Compound & Space group & Case & Theory & Remark & Result & expt. \\
\hline
Cs2Rb3KAt6 & Cm & - & r²SCAN & - & volume 56.0 Å^3/atom & - \\
LaPd2SbAs & Cmcm & lattice parameters set to LaMn2SbAs values & PET-OMat-S (machine-learned potential) & doubtful: it relaxed to a cell whose proportions differ from the given one's by over 8% & lowest zone-center optical phonon frequency (negative if imaginary) 19.08 1/cm & - \\
TeO2 & Fdd2 & at a pressure of 10 GPa & HSE06 & - & theoretical minimum direct band gap 5.298 eV & TeO2 (alpha-TeO2 (paratellurite), P41212) at ambient pressure: smallest direct gap 3.79 eV (powder, diffuse reflectance spectroscopy) \\
Sn4PbSi3 & R3m & lattice parameters set to Sn4GeSi3 values & HSE06 & - & theoretical Eg 0.00 eV & - \\
LuZr4 & I4/m & - & PBEsol & without LO-TO splitting & top zone-centre optical mode 152 1/cm & - \\
TiMoRu3Ni3 & P4mm & - & revTPSS & - & formation energy from the elements -0.18 eV atom⁻¹ & - \\
Ti2WC2Si & P-6m2 & - & MS-B86bl & - & volume 11.9 Å^3/atom & - \\
Mo5IrAl2 & P-4m2 & - & PBEsol & - & lowest zone-center optical phonon frequency (negative if imaginary) 107.7 1/cm; phonon-limited basal-plane resistivity at room temperature 29.68 micro-ohm cm; phonon resistivity ρph parallel to c at room temperature 26.41 micro-ohm cm; electron-phonon coupling strength λ 0.548; electron mean free path (EMFP) at room temperature 4.164 nm & - \\
W8Al3C & P422 & - & MACE-MPA-0 (machine-learned potential) & doubtful: the cell and its end members may not have kept one structure & excess enthalpy over a mechanical mixture of I4/mcm W2Al and I4/mcm W2C 72.64 meV atom⁻¹ & - \\
BaLaS2F & P4/nmm & -1% equibiaxial strain in (100) & PET-OMat-S (machine-learned potential) & - & volume 26.2 Å^3/atom & - \\
V2CuC & R3m & - & HSE06 & - & volume 11.3 Å^3/atom & - \\
MgTaRuIr & F-43m & - & PBEsol & without LO-TO splitting & top zone-centre optical mode 336 1/cm & - \\
Re3S5Se & P3m1 & - & rVV10 & without LO-TO splitting & top zone-centre optical mode 355 1/cm & - \\
K2PtP2 & Cmcm & - & HSE06 & - & theoretical Eg 1.31 eV & - \\
Zr3TiN2 & Amm2 & - & PBEsol & - & formation energy from the elements -1.37 eV atom⁻¹ & - \\
CsI2 & C2/m & -1% equibiaxial strain in (100) & LDA & - & E(ε) − E(0) 0.789 meV atom⁻¹; mean in-plane stress σ∥ (positive = tensile) -0.258 GPa & - \\